How well do first-principles methods describe Dy2Zn17 (R-3m)?

### Volume
| source | value | notes |
|---|---|---|
| DFT-r2SCAN | 15.38 Å³/atom | calculated |
| experiment | 16.04 Å³/atom | diffraction |